| Formula | Space group | System | Functional | Atomic volume [Å3/atom] | experiment |
|---|---|---|---|---|---|
| CuAu-ordered GaInSb2 | P-4m2 | - | PBE+D3(BJ) | 31.6 | - |
| Na3As-type lithium phosphide | - | +3% biaxial strain parallel to (0001) | revPBE+D3(BJ) | 13.8 | unstrained Li3P (P63/mmc): volume 14.63 Å³/atom (167 K, diffraction) |
| ordered Mg₀.₅Zn₀.₅Se | No. 186 | under an applied pressure of 8 GPa | MACE-MPA-0+D3(BJ) (machine-learned potential) | 21.9 | - |
| Ni₃RuGeSi₃ | No. 6 | - | LDA | 12.3 | - |